Calculated properties

Al3Li (P63/mmc) / DFT (PBEsol) / theoretical energy gap: 0.0 eV
α-TeO2 (P41212) / HSE06 hybrid DFT / theoretical energy gap: 4.2 eV; vs observed: optical gap = 3.75 eV (α)
CdRa2O3 (Immm) / HSE06 hybrid DFT / theoretical energy gap: 1.6 eV
In4TeSe3 (R3m) / HSE06 hybrid DFT / theoretical energy gap: 1.1 eV
RhZn2KSe4 (P-3m1), start: r²SCAN / GW (G0W0 from r2SCAN) / theoretical energy gap: 1.9 eV
GaFe7 (I4/mmm) / r2SCAN meta-GGA / theoretical energy gap: 0.0 eV
SnNaN (P63mc) / HSE06 hybrid DFT / theoretical energy gap: 1.8 eV
ThAuH (Cmcm) / HSE06 hybrid DFT / theoretical energy gap: 0.0 eV
LiCaCdBF8 (I-4m2) / HSE06 hybrid DFT / theoretical energy gap: 7.6 eV
VGaO4 (C2/m) / r2SCAN meta-GGA / theoretical energy gap: 2.6 eV
tetragonal VLaO4 (I41/amd) / HSE06 hybrid DFT / theoretical energy gap: 4.7 eV; vs observed: VLaO4 (monoclinic monazite, P21/c): band gap = 3.5 eV (powder)
Zn8Al8BiAs7S8 (R3m) / r2SCANh / theoretical energy gap: 1.6 eV
TiGeO4 (P3121) / HSE06 hybrid DFT / theoretical energy gap: 6.3 eV
Nb6Sc4CeCaO24 (P-1) / HSE06 hybrid DFT / theoretical energy gap: 3.6 eV
Ca2BeZn3P4 (P21/m) / evGW0 / theoretical energy gap: 1.8 eV
CsLi2TlSiO4 (Ima2) / DFT (PBEsol) / theoretical energy gap: 3.0 eV
ZrBa4S6 (R-3c) / HSE06 hybrid DFT / theoretical energy gap: 2.8 eV
Al3CuPN5 (C2221) / DD-r2SCANH with spin-orbit coupling / theoretical energy gap: 3.6 eV
Sn7PdSr16O32 (P2/m) / G0W0 with spin-orbit coupling / theoretical energy gap: 3.9 eV
Al3GaO6 (R3) / HSE06 hybrid DFT / theoretical energy gap: 6.9 eV; vs observed: Al3GaO6 (alloy, R-3c): band gap = 7.88 eV (film, XPS energy-loss onset)
BeBaO2 (Cmce) / HSE06 hybrid DFT / theoretical energy gap: 5.6 eV
AgAu2Sc6Ga3O15 (Cmc21) / HSE06 hybrid DFT / theoretical energy gap: 3.1 eV
GaAsSe (R-3m) / HSE06 hybrid DFT / theoretical energy gap: 1.3 eV
Cr4InMnSe8 (F-43m) / r2SCAN meta-GGA / theoretical energy gap: 0.0 eV